Simulation summary

Crystal & Symmetry & Case & Theory & Result & experiment \\
\hline
LiMgMn2GeAs & Pmm2 & - & r2SCAN & theoretical band gap E$_g$ 0.2 eV & - \\
rhombohedral Li$_2$Zr$_3$N$_4$ (lithium zirconium nitride) & No. 166 & (0001)-oriented surface & r2SCAN & E$_{surf}$ 0.5 J/m^2 & - \\
orthorhombic WIrB$_2$ (tungsten iridium boride) & No. 44 & - & a learned potential, on a structure that the potential relaxed and DFT didn't & MLIP-relaxed volume (no DFT relaxation) 10.72 Å³/atom; MLFF formation energy E$_{form}$ of the MLFF-optimised structure without DFT re-optimisation -0.139 eV/atom; ML-potential decomposition energy (negative if stable, structure relaxed by the potential and not by DFT) 193 meV per atom & - \\
MnFeCoSi & P42/mmc & - & r2SCAN & largest atomic magnetic moment 2.85 μB; net magnetization 1.08 T; absolute value of the spin polarization at E$_F$ 99 %; lowest energy among non-FM spin configurations, referenced to FM 65 meV per magnetic atom & MnFeCoSi (F-43m): ordered moment 2.22 μB (polycrystal, for Mn, 295 K, XMCD sum rules); MnFeCoSi (quaternary Heusler, Y-type (LiMgPdSn), F-43m): saturation moment per atom 0.925 μB \\
trigonal NiRu$_2$Te$_6$ (nickel ruthenium telluride) & No. 147 & - & r2SCAN & ρ 8.43 g/cm³; ΔE vs. competing phases 44 meV per atom; cohesive energy E$_c$ 3.73 eV/atom; total DOS at the Fermi energy 0.13 per eV per atom & - \\
tetragonal Zr$_4$Hf$_3$GeO$_{16}$ & No. 111 & - & r2SCAN with the gap of HSE06, with independent particles & maximum principal long-wavelength index of refraction 2.13; single-oscillator energy E$_0$ 10.3 eV & - \\
monoclinic Ac$_2$CrO$_6$ (actinium chromium oxide) & No. 15 & - & r2SCAN+U & shear modulus of elasticity 35 GPa; Young's modulus E 95 GPa & - \\
tetragonal WRe$_4$Al$_4$ intermetallic & No. 139 & - & r2SCAN, at 300 K with vibrations & vibrationally corrected r²SCAN volume at 300 K 14.49 Å³/atom & - \\